First-principles data

TiTaNbIr (F-43m), -0.5% biaxial strain in the (001) plane | HSE06 | volume: 16 Å³/atom
HfWRuC (P-6m2) | LDA | volume: 13 Å³/atom
BiSbS3 (Pmn21) | rVV10 | volume: 26 Å³/atom
Ba<sub>2</sub>ZrPbO<sub>6</sub> (Fm-3m) | r²SCAN+rVV10 | volume: 15 Å³/atom
Hg<sub>4</sub>MgS<sub>5</sub> (R-3m) | PBEsol | volume: 20 Å³/atom
Ag2SbAlSe4 (I-4) | HSE06 | volume: 28 Å³/atom
Cs<sub>3</sub>NaAu<sub>2</sub>AsP (Pm) | r2SCAN | volume: 37 Å³/atom
InGa<sub>2</sub>BAs<sub>2</sub>P<sub>2</sub> (Cm) | r2SCAN | volume: 20 Å³/atom
calcite CaCO3 (R-3c), at 16 GPa | SevenNet-0+D3(BJ) (machine-learned potential) | volume: 10 Å³/atom; vs measured: CaCO3 (R-3c) at ambient pressure: volume = 12.25 Å³/atom (diffraction)
RbCrF<sub>6</sub> (R-3) | HSE03 (remark: doubtful) | volume: 16 Å³/atom
Ge<sub>2</sub>Si (P-3m1), -0.75% biaxial strain in the (0001) plane | Tersoff (force field) | volume: 21 Å³/atom
TiVAl<sub>2</sub> (P4/mmm) | HSE06 | volume: 15 Å³/atom
Hf<sub>3</sub>NbCN<sub>3</sub> (Pm-3m) | r2SCAN | volume: 12 Å³/atom
TaSb<sub>2</sub> (P-1) | PBEsol | volume: 22 Å³/atom
In3BN3P (P3m1), +1% biaxial strain in the (11-20) plane | HSE06 | volume: 15 Å³/atom
BaRuAs<sub>2</sub> (R-3m) | r2SCAN | volume: 23 Å³/atom
Ba4AsBr4Cl (Immm) | HSE06 | volume: 40 Å³/atom
CsAuO<sub>2</sub> (C2/m) | PBEsol+D3(BJ) (remark: doubtful: it relaxed to a cell whose proportions differ from the given one's by over 8%) | volume: 19 Å³/atom
Sn<sub>2</sub>OH<sub>2</sub> (C2/m) | r²SCAN+rVV10 | volume: 16 Å³/atom
In<sub>2</sub>BiS (R-3m) | OFR2 (remark: doubtful: it relaxed to a cell whose proportions differ from the given one's by over 8%) | volume: 26 Å³/atom
Sc<sub>2</sub>AuCuGe<sub>2</sub> (P3m1) | vdW-DF3-opt2 | volume: 17 Å³/atom
SrCuSb (P-6m2) | MACE-MPA-0 (machine-learned potential) | volume: 27 Å³/atom
K<sub>2</sub>PtAs<sub>2</sub> (Cmcm) | r2SCAN | volume: 28 Å³/atom
Zn<sub>3</sub>CdSeS<sub>2</sub>Te (Cm) | PET-OMat-S (machine-learned potential) | volume: 25 Å³/atom